Calculated properties

formula	space group	method	compression modulus [GPa]	experiment
Ta2TiAl9	Fmmm	MACE-MPA-0 (machine-learned potential)	152	-
hexagonal close-packed iridium	-	GFN1-xTB (tight binding)	210	Ir (Fm-3m): bulk modulus = 355 GPa
Sb2Ta3V3	Pmm2, no. 25	PET-OMat-S (machine-learned potential)	161	-
B20 ruthenium monosilicide	-	PET-OMat-S (machine-learned potential)	192	-
wolframite-type scandium orthotantalate	P2/c, no. 13	PBEsol	184	-
GeTi	Fm-3m, no. 225	LDA	130	-
B2 CoFe	Pm-3m, no. 221	MACE-MPA-0 (machine-learned potential)	212	bulk modulus = 188 GPa (300 K)
CuPt-ordered InP0.5As0.5	-	GFN1-xTB (tight binding)	60	-